Simulation summary

formula & symmetry & case & experiment & functional & result \\
\hline
MgCdTe$_2$ & I-42d, no. 122 & - & - & SevenNet-l3i5+D3(BJ) (machine-learned potential) & formation enthalpy -0.59 eV atom⁻¹ \\
Si2CGe & Pmm2 & - & - & DFT (PBE) & mean atomic volume 15.8 Å³/atom \\
Fe5CoSe6 & P-3m1 & -0.75% uniaxial strain along [11-20] & - & DFT (PBE) & mean atomic volume 15.8 Å³/atom \\
Sc$_4$GeTe$_7$ & P-3m1, no. 164 & - & - & r²SCAN+rVV10 & formation enthalpy -1.15 eV atom⁻¹ \\
TaNbN2 & P4/mmm & - & - & SevenNet-l3i5 (machine-learned potential) & lowest optical-branch frequency at the BZ center (negative for an imaginary mode) -170.3 cm⁻¹ \\
Sn4SiGeAs8 & Pm & - & - & DFT (r2SCAN) & formation enthalpy 0.14 eV atom⁻¹ \\
NaFeSnO$_4$ & Pmc2$_1$, no. 26 & - & - & PBE+U & mean atomic volume 11.7 Å³/atom \\
cubic perovskite YAlO3 & Pm-3m & - & YAlO3 (orthorhombic distorted perovskite (Pbnm), Pnma): electronic permittivity = 3.7 (single crystal, along c, 300 K, spectroscopic ellipsometry) & AM05 & mean electronic dielectric constant ε$_∞$ 4.672 \\